AM05 predicts that BaSrO2 (barium strontium oxide) (space group P4/mmm, tetragonal) (under 6 GPa) has a mean atomic volume of 18 Å3/atom.
PBE gives MgSnS2 (space group P4/mmm) (on the lattice of MgSnSe2) a DOS near E_F (about ±0.2 eV) of 0.047 states/eV per atom, a Hill-averaged shear modulus G_H of 26.35 GPa, a modulus of elasticity (Hill average) of 62.91 GPa, a c11 of 70.05 GPa, a c12 of 16.70 GPa and a c13 of 16.15 GPa.
PBE gives GaAlO3 (space group R-3) an E_form of -2.4 eV/atom.
PET-OMat-S (machine-learned potential) gives Sc5InAlN7 (scandium indium aluminum nitride) (space group Cm, monoclinic) (under biaxial strain of -2.4% in the (001) plane) an energy relative to the unstrained structure of 18.50 meV atom⁻¹ and a direction-averaged in-plane stress σ_ip (positive for tension) of -11.24 GPa.
LDA gives SnGe (tin germanide) (space group P-3m1, trigonal) an E_form of 0.1 eV/atom.
LDA+U gives Li2NiMn3O8 (space group R-3m) (+1% biaxial strain in the (0001) plane, other dimensions held) (remark: not the ground state) a theoretical band gap of 0.4 eV.
r2SCAN predicts that CsMnI3 (space group P63/mmc) (-3.6% biaxial strain in the (0001) plane) has a mean atomic volume of 39 Å3/atom. Experiment gives unstrained CsMnI3 (P63/mmc) a volume of 40.42 Å³/atom (diffraction).
PET-OMAD-S (machine-learned potential) gives CaLaSn6 (space group P4/mmm) an E_form of -0.5 eV/atom.
Tersoff (force field) predicts that wurtzite ZnO (space group P63mc, hexagonal) (uniaxial strain ∥ [0001]: +1.2%) has a lowest optical-branch frequency at the BZ center (negative for an imaginary mode) of 75.66 cm-1.
PBEsol gives Ta2O5 (tantalum oxide) (space group Cm, monoclinic) ([010]–[001] shear strain: +1.5%) a hole eff. mass (directional harmonic avg.) of 2.284 m₀, an energy relative to the unstrained structure of 0.562 meV atom⁻¹ and a tangential stress of 0.935 GPa.
PBE gives β-NaFeO2-type ZnGeN2 (+2.4% biaxial (010) strain at constant perpendicular cell length) a hole eff. mass (directional harmonic avg.) of 0.408 m₀, an energy relative to the unstrained structure of 15.45 meV atom⁻¹ and a direction-averaged in-plane stress σ_ip (positive for tension) of 8.541 GPa.
PBE predicts that TaNb2FeC2 (tantalum niobium iron carbide) (space group P63/mmc, hexagonal) has a net magnetization of 0.0 μB/atom.
PBE gives Ga2AlB3As6 (space group P3m1, trigonal) a DOS near E_F (about ±0.4 eV) of 0.396 states/eV per atom.
MACE-MPA-0 (machine-learned potential) predicts that CdHgZnS3 (space group P3m1) has an E_form of -0.5 eV/atom.
PBE gives LiCo3Fe3Ge4 (space group R3m) (-0.5% biaxial strain in the (11-20) plane) a mean atomic volume of 13 Å3/atom.
PBEsol predicts that Pb2HfZrO6 (lead hafnium zirconium oxide) (space group I4mm, tetragonal) (under biaxial strain of -2% in the (110) plane) has a mean atomic volume of 14 Å3/atom.